CuCoMnTe3 in P21/m | HSE | calculated E_g: 0.00 eV
K2CaI2Br2 in Immm | HSE | calculated E_g: 4.09 eV
Li4FeW2SbO12 in P1 | HSE | calculated E_g: 3.34 eV
Ca2Mg3Au2Ga in Cm | r²SCAN | calculated E_g: 0.00 eV
Ca3WO6 in P21/c | GW (G₀W₀@r2SCAN) | calculated E_g: 5.29 eV [experimental value: band gap = 3.6 eV (powder, diffuse reflectance)]
Sr3Sc2MoO9 in C2/m | HSE | calculated E_g: 3.15 eV
HfCoSi in Pnma | r²SCAN | calculated E_g: 0.00 eV
Ca6PN2I3 in C2/m | HSE | calculated E_g: 2.98 eV
Ca7VN6 in Pbcn | HSE | calculated E_g: 0.75 eV
lead(II) arsenate in R-3m | HSE | calculated E_g: 4.27 eV
NaAgPbF6 in P42nm | HSE | calculated E_g: 2.04 eV
Ba3MnO5 in I4/mcm | HSE | calculated E_g: 2.76 eV
Ag2ZrF8 in P-3m1 | HSE | calculated E_g: 2.78 eV
Zr2Te3 in R-3 | HSE | calculated E_g: 0.00 eV
Cs3Sn2Cl7 in I4/mmm | r2SCAN+rVV10 | calculated E_g: 1.36 eV
C7H9N2O4P in P-1 | HSE | calculated E_g: 4.63 eV